cubic Ca$_3$OSn (Pm$\bar{3}$m), lattice fixed to that of Sr$_3$SnO by MACE-MPA-0 (machine-learned potential) -> G$_{VRH}$ 26.02 GPa, VRH-averaged elastic modulus E 57.43 GPa, elastic constant C$_{11}$ 46.05 GPa, elastic constant C$_{12}$ 13.21 GPa, elastic constant C$_{44}$ 35.42 GPa, Hill-averaged Poisson ratio 0.104
tetragonal C$_2$Mg (I4/mmm) by PBEsol -> mean atomic volume 12.0 Å³ per atom
half-Heusler LiPZn, +2% (001) biaxial strain by PBEsol (remark: without LO-TO splitting) -> highest phonon wavenumber at q = 0 (without LO–TO splitting) 373 cm-1; vs lab value: unstrained LiPZn (F-43m): highest zone-centre phonon 363 cm⁻¹ (Raman scattering)
MnTiO4 (Cmmm), +1.6% biaxial strain in the (100) plane by CHGNet 0.3.0 (machine-learned potential) -> mean atomic volume 10.5 Å³ per atom